DFT results

When Si11C (space group Pm) (-1% biaxial strain parallel to (001)) is calculated with PBE, the electronic DOS in a window of about ±0.4 eV centered on the Fermi energy is 0.070 states/eV per atom, the total energy per atom referenced to zero strain is 2.663 meV/atom and the mean in-plane stress (negative in compression) is -2.255 GPa.
Experimentally, TiO2 (I41/amd) has a highest zone-centre phonon of 639 cm⁻¹ (anatase, powder, Raman). We ran PET-OMAD-S (machine-learned potential) on anatase TiO2 (space group I41/amd) (remark: without LO-TO splitting) and found that its ω_max(Γ) is 614 1/cm.
In the lab, ZrN (Fm-3m) shows a formation enthalpy of -87 kcal/mol, or -1.89 eV/atom (298 K). When zirconium nitride (space group P6_3/mmc) (starting from the P-3m1 structure) is calculated with PET-OMAD-S (machine-learned potential), the E_form is -1.94 eV/atom.
As measured, MgCNi3 (Pm-3m) has a = 3.806 Å (cubic antiperovskite, powder). When MgCNi3 (space group Pm-3m) is calculated with PBE, the cell parameter a is 3.819 Å, the calculated density is 6.334 g/cm³ and the average nearest-neighbor distance is 2.068 Å.